DFT results

Formula  Symmetry  experiment  Theory  Volume [Å³ per atom]
Cl2Cs2I2Sn  No. 139  -  r2SCAN  43.0
PbRuSn  No. 46  -  BLYP  23.3
Fr2As3  Fmmm  -  r2SCAN  42.4
Cs3F6Ir  No. 12  -  r2SCAN  21.6
Mg2GaAl2InO8  Cm  -  MACE-MPA-0 (machine-learned potential)  10.8
AgSnCrSe3  Cmcm  -  r2SCAN  23.7
YScAlInN4  P2/m  -  r2SCAN+rVV10  11.7
N3NbTa3V2  No. 1  -  r2SCAN  12.5
InScSe4Tl2  No. 10  -  PET-OMat-S (machine-learned potential)  27.5
LaMnO6Sb  No. 149  -  HSE06  13.1
CoGe2NiTi2  No. 26  -  r2SCAN  13.6
AlO4V  No. 63  -  MACE-MPA-0 (machine-learned potential)  11.4
Co5IrSc6  No. 65  -  PBEsol  14.8
Ti2V3Al  Amm2  -  PBEsol  14.5
Ga2S11SeY6  No. 8  -  MACE-MPA-0 (machine-learned potential)  23.4
CsFS2Th  No. 11  -  HSE06  32.1
Bi2Se2Te  No. 8  Bi2Se2Te (R-3m): volume 29.43 Å³/atom (diffraction)  MACE-MPA-0+D3(BJ) (machine-learned potential)  30.3
CdPb2Se3  No. 71  -  HSE06  27.3
AlAs4BGa2  No. 160  -  SevenNet-0 (machine-learned potential)  20.9
Li2O4W(IV)  -  volume 10.36 Å³/atom (diffraction)  HSE06  10.4
Ge4MoSi4W3  No. 71  -  PBEsol  14.1
As2Cd2Ra  No. 164  -  PBEsol  27.8
Hf7TiMo6  Pm  -  PET-MAD-S 1.6 (machine-learned potential)  18.1
Ir6STe3  No. 146  -  PBEsol  18.7
Ca3Pd2Sn3  No. 12  -  PBEsol  24.2
BaCo2Ge2  No. 139  -  PBEsol  18.8
Al2CoRu2  No. 139  -  PET-OMat-S (machine-learned potential)  13.5
NiSe4Y5  No. 87  -  PBEsol  22.8
As3GaIn2  No. 36  -  PET-OMat-S (machine-learned potential)  27.6
AgClCoCs2I5  No. 8  -  SevenNet-l3i5+D3(BJ) (machine-learned potential)  36.5
Pd4Ni4Sn3Ge  Cm  -  PBEsol  14.9
Cl6Cr2In  No. 162  -  PET-OMat-S (machine-learned potential)  27.3